With PET-OMat-S (machine-learned potential), we obtain for 2H-Si<sub>0.5</sub>Ge<sub>0.5</sub> (under an applied pressure of 2 GPa) an atomic volume of 21.4 Å^3/atom.
With DFT-PBE, we obtain for monoclinic hafnium(IV) oxide (uniaxial strain ε = +1.6% along [010]) an atomic volume of 11.9 Å^3/atom. Experiment gives unstrained HfO2 (P21/c) a volume of 11.53 Å³/atom (diffraction).
Calculations on alpha-trilithium antimonide with DFT-PBE yield an atomic volume of 19.8 Å^3/atom. Experiment gives it a volume of 19.88 Å³/atom (diffraction).
Calculations on rhombohedral ordered Ge<sub>0.2</sub>Si<sub>0.8</sub> (R3m) (uniaxial strain ε = -0.75% along [11-20]) with CHGNet 0.3.0 (machine-learned potential) yield an atomic volume of 21.0 Å^3/atom.
Calculations on hexagonal ordered MnSe<sub>0.5</sub>Te<sub>0.5</sub> (P-6m2) with MACE-MPA-0 (machine-learned potential) (remark: not the ground state) yield an atomic volume of 21.8 Å^3/atom.
Calculations on BN (P-6m2) with rVV10 yield an atomic volume of 6.1 Å^3/atom. Experiment gives BN (F-43m) a volume of 5.91 Å³/atom (diffraction).
With PET-MAD-S 1.6 (machine-learned potential), we obtain for tetragonal iridium(IV) selenide (P4<sub>2</sub>/mnm) an atomic volume of 20.5 Å^3/atom. In the lab, IrSe2 (Pnma) shows a volume of 19.35 Å³/atom (diffraction).
With DFT-PBE, we obtain for rhombohedral chromium sesquiselenide (R-3) an atomic volume of 20.5 Å^3/atom. Measurements on it find a volume of 19.49 Å³/atom (diffraction).
With MACE-MPA-0 (machine-learned potential), we obtain for Ru2GeSi (Pmn21) an atomic volume of 14.4 Å^3/atom.
Calculations on hexagonal Fe<sub>7</sub>Ru intermetallic (P-6m2) (under an applied pressure of 4 GPa) with PET-OMAD-S (machine-learned potential) yield an atomic volume of 10.2 Å^3/atom.
With DFT-PBEsol, we obtain for monoclinic Ti<sub>3</sub>Nb<sub>2</sub>Ru<sub>5</sub> intermetallic (P2/m) (uniaxial strain ε = +0.8% along [100]) an atomic volume of 14.7 Å^3/atom.
With SevenNet-l3i5 (machine-learned potential), we obtain for tetragonal barium hafnium zirconium oxide Ba<sub>2</sub>HfZrO<sub>6</sub> (P4/mmm) an atomic volume of 15.1 Å^3/atom.
With DFT-PBEsol, we obtain for trigonal gallium aluminum nitride GaAl<sub>2</sub>N<sub>3</sub> (P3m1) an atomic volume of 10.8 Å^3/atom.
Calculations on tetragonal ordered BeTe<sub>0.5</sub>S<sub>0.5</sub> (P-4m2) with PET-OMAD-S+D3(BJ) (machine-learned potential) yield an atomic volume of 17.4 Å^3/atom.
Calculations on Ag2PbSnTe4 (I-4) (-0.8% biaxial strain in the (001) plane) with DFT-PBEsol yield an atomic volume of 35.4 Å^3/atom.
Calculations on orthorhombic barium zirconium titanium oxide Ba<sub>2</sub>ZrTiO<sub>6</sub> (Amm2) (uniaxial strain ε = -0.5% along [100]) with PET-MAD-S 1.6 (machine-learned potential) yield an atomic volume of 14.0 Å^3/atom.
With revPBE+D3, we obtain for orthorhombic ordered Ge<sub>0.5</sub>Si<sub>0.5</sub>O<sub>2</sub> (C222<sub>1</sub>) ((001)-plane biaxial strain: +1%) an atomic volume of 13.4 Å^3/atom.
With DFT-r2SCAN, we obtain for Ge2N2O (Cmc21) an atomic volume of 13.9 Å^3/atom. In experiments on Ge2N2O (Cmc21), the volume is 13.68 Å³/atom (diffraction).
With PET-OMAD-S+D3(BJ) (machine-learned potential), we obtain for trigonal ordered Sn<sub>0.375</sub>Si<sub>0.125</sub>Ge<sub>0.5</sub> (P3m1) ((11-20)-plane biaxial strain: -1.2%) an atomic volume of 25.5 Å^3/atom.
Calculations on KRbCd2O3 (R-3m) (at 1 GPa) with DFT-PBE yield an atomic volume of 27.1 Å^3/atom.
With DFT-PBE, we obtain for B2 TaRu (Pm-3m) an atomic volume of 16.0 Å^3/atom. Measurements on it find a volume of 16.19 Å³/atom (diffraction).
With PBE+D3(BJ), we obtain for hexagonal cadmium monosulfide (P-6m2) an atomic volume of 20.5 Å^3/atom. In experiments on CdS (F-43m), the volume is 24.81 Å³/atom (diffraction).
With MACE-MPA-0 (machine-learned potential), we obtain for cubic chromium(III) phosphide (F-43m) an atomic volume of 19.1 Å^3/atom. Measurements on CrP (Pnma) find a volume of 12.47 Å³/atom (diffraction).
With PET-MAD-S 1.6 (machine-learned potential), we obtain for cubic K<sub>2</sub>TlIn intermetallic (F-43m) an atomic volume of 32.3 Å^3/atom.
Calculations on orthorhombic Hf<sub>4</sub>Sn<sub>2</sub>SiGeO<sub>16</sub> (Pmmm) (uniaxial strain ε = -1% along [010]) with DFT-PBE yield an atomic volume of 11.7 Å^3/atom.
Calculations on Hf2Zr3O10 (I4/mmm) (-1% biaxial strain in the (001) plane) with DFT-PBE yield an atomic volume of 10.9 Å^3/atom.
With RPBE, we obtain for FeNiO2 (C2/m) (-1% uniaxial strain along [010]) an atomic volume of 9.8 Å^3/atom.
With PBE+U, we obtain for rhombohedral sodium iron nickel oxide Na<sub>4</sub>Fe<sub>3</sub>NiO<sub>8</sub> (R-3m) an atomic volume of 10.9 Å^3/atom.
Calculations on MgZnO2 (P-3m1) with optB86b-vdW+U yield an atomic volume of 9.2 Å^3/atom.
Calculations on NiAs-type aluminium arsenide with DFT-PBE yield an atomic volume of 18.6 Å^3/atom. In experiments on AlAs (F-43m), the volume is 22.67 Å³/atom (diffraction).
With PET-OMat-S (machine-learned potential), we obtain for rhombohedral ordered CdS<sub>0.2</sub>Te<sub>0.8</sub> (R3m) (uniaxial strain ε = -0.8% along [11-20]) an atomic volume of 34.1 Å^3/atom.
With RPBE, we obtain for tetragonal ordered In<sub>0.5</sub>Ga<sub>0.5</sub>Se (P4/mmm) an atomic volume of 24.7 Å^3/atom.